DFT results

Calculations on Ba2ZrTiO6 (space group Fm-3m) with SevenNet-0 (machine-learned potential) yield an average volume per atom of 14 Å³ per atom.
Calculations on a (1 0 0) slab of Ag (space group C2/m, No. 12) (10.3 Å thin film) with SCC-DFTB (tight binding) yield a density of states within about 0.2 eV of the Fermi energy of 0.330 states/eV per atom.
Calculations on the neutral Va_O defect (next to 3 Al) in ordered InGa0.5Al0.5O3 (space group P-6m2, No. 187) (pure-element reservoirs, 30-atom supercell) with DFT-PBEsol yield a defect formation enthalpy ΔHf of 6.2 eV.
With DFT-r2SCAN, we obtain for a 2D sheet of ordered GeS0.5Se0.5 (space group Pmc21, No. 26) (1L) (remark: doubtful: it includes the strain energy of another functional's geometry) an energy of cleavage of 0.2 J/m².
With HSE06@PBE, we obtain for ordered Hf0.6Zr0.4S2 (space group C2/m, No. 12) a computed bandgap of 1.9 eV.
Calculations on Ti substituting for Nb in AlB2-type NbB2 (space group P6/mmm) (under +1.2% of biaxial strain in the (0001) plane, 1 in 8) with DFT-PBEsol yield a density of states within about 0.4 eV of the Fermi energy of 0.310 states/eV per atom.
Calculations on MgCdZn4O6 (space group Cm) with DFT (LDA) yield a formation energy of -1.7 eV atom⁻¹.
Calculations on a (0 1 0) slab of MoZr3C4 (space group C2/m, No. 12) (4.9 Å thin film) with DFT-PBEsol yield a mean nearest-neighbour distance of 2.143 angstrom, a film thickness (nucleus to nucleus) of 3.347 angstrom and a shortest interatomic distance of 2.008 angstrom.
Calculations on PbSn2La (space group P4/mmm, No. 123) with MACE-MPA-0 (machine-learned potential) yield a Hill-averaged shear modulus GH of 22.21 GPa, a polycrystalline Young's modulus (Hill) of 58.47 GPa, a largest normal-mode wavenumber at the simulation cell's Brillouin-zone center of 121.4 cm⁻¹, an excess enthalpy over a mechanical mixture of Pm-3m LaPb3 and Pm-3m LaSn3 of 9.842 meV atom⁻¹, a Hill-averaged Poisson ratio of 0.316 and a polycrystalline longitudinal elastic wave velocity vl of 3.129 km s⁻¹.
With WC, we obtain for a (10-10) slab of IrMn3 (space group P63/mmc, No. 194) (8.9 Å thin film) (remark: doubtful: it includes the strain energy of another functional's geometry) a surface energy of 3.1 J/m².
With DFT (LDA), we obtain for the (010) surface of MgCdZn2S4 (space group Cm) (3.9 Å film) a computed bandgap of 3.0 eV.
Calculations on the (001) surface of Pd4S (space group P-421c) (5.5 Å film) with DFT-PBEsol yield a vacuum work function of 5.2 eV.
With PBE+D3(BJ), we obtain for the neutral Cu_Al defect in AlCu3 (space group P4/mmm, No. 123) (32 atoms/cell) a density of states within about 0.4 eV of the Fermi energy of 0.293 states/eV per atom.
Calculations on the (11-20) surface of In3AsSb2 (space group P3m1) (6.8 Å film) with DFT-PBEsol yield a computed bandgap of 0.2 eV.
With DFT-r2SCAN, we obtain for the (110) surface of K2Zn6O7 (space group P42/mnm) (7.7 Å film) a mean nearest-neighbour distance of 1.993 angstrom, a film thickness (nucleus to nucleus) of 6.356 angstrom and a shortest interatomic distance of 1.831 angstrom.
With rev-vdW-DF2, we obtain for a 2D sheet of 1T-HfSe2 (space group P-3m1, No. 164) (layer count 4) a valence band maximum below the vacuum level of 5.6 eV.
Calculations on I substituting for Te in PdTeSe (space group P3m1) (11.1% I) with DFT-PBEsol yield a density of states within about 0.4 eV of the Fermi energy of 0.436 states/eV per atom.
Calculations on a (0 0 1) slab of rock-salt ThSb (18.9 Å thin film) with DFT (LDA) (remark: doubtful: it includes the strain energy of another functional's geometry) yield a surface energy of 0.8 J/m².
With DFT-r2SCAN, we obtain for a (0 1 0) slab of IrWO4 (space group Cmmm, No. 65) (10.0 Å thin film) a density of states within about 0.2 eV of the Fermi energy of 0.347 states/eV per atom.
In the lab, SnCo2Ti (Fm-3m) shows an ordered moment of 1.03 μB (for Co, Moment per Co). Calculations on Heusler SnCo2Ti with r2SCAN+rVV10 yield a density of states within about 0.4 eV of the Fermi energy of 0.216 states/eV per atom, a DOS spin polarization near EF of 89.01 % and a maximum local spin moment of 1.208 μB.
Calculations on the neutral Si_Ge defect (site 2 of 4) in Ge2SiN4 (space group Pm, No. 6) (28 atoms/cell) with HSE06@PBE yield a computed largest energy gap near the Fermi level of 4.465 eV and a computed HOMO-LUMO energy gap ΔEHL of 4.465 eV.
Calculations on ordered In2Si0.5Ge1.5O7 (space group R-3m, No. 166) with DFT-PBE yield an electron band mass of 0.19 m_e.
With DFT-PBE, we obtain for P substituting for Te in InTe (space group I4/mcm) (under +1% of biaxial strain in the (001) plane, 1 in 16) a computed HOMO-LUMO energy gap ΔEHL of 0.000 eV.
With DFT-PBEsol, we obtain for a neutral Ge-on-Mg antisite (site 2 of 2) in Mg2GeSiN4 (space group Pc) (32-atom cell, from the pure elements) a defect formation enthalpy ΔHf of 4.1 eV.
With DFT (LDA), we obtain for a (0 0 1) slab of wolframite-type TaScO4 (7.7 Å thin film) a valence band maximum below the vacuum level of 6.8 eV.
With DFT (LDA), we obtain for the (10-10) surface of ScInAl2O6 (space group P-3m1) (11.2 Å film) a computed bandgap of 1.8 eV.
Calculations on a (010) film of NbWSi4 (about 12 Å thick ({001} on the underlying tetragonal axes), with As for the outermost Si) with DFT-r2SCAN yield a density of states within about 0.2 eV of the Fermi energy of 0.348 states/eV per atom.
With DFT (LDA), we obtain for a (1 1 0) slab of chalcopyrite ZnGeP2 (5.8 Å thin film) a valence band maximum below the vacuum level of 5.6 eV.
Calculations on the neutral Va_Hf defect in MoHfN2 (space group P-6m2, No. 187) (32 atoms/cell) with DFT-PBE yield a density of states within about 0.4 eV of the Fermi energy of 0.522 states/eV per atom.
With SCAN, we obtain for a (10-10) slab of CdPbS2 (space group R-3m, No. 166) (3.5 Å thin film) a valence band maximum below the vacuum level of 4.5 eV.
Calculations on a (0 0 1) slab of baddeleyite-type HfO2 (10.5 Å thin film) with DFT-PBE (remark: doubtful: a label or description may not fit the structure that was computed) yield a valence band maximum below the vacuum level of 7.2 eV.
With DFT-PBE, we obtain for a neutral Ti vacancy in TiN (space group P63/mmc) (36-atom cell) a density of states within about 0.4 eV of the Fermi energy of 0.355 states/eV per atom.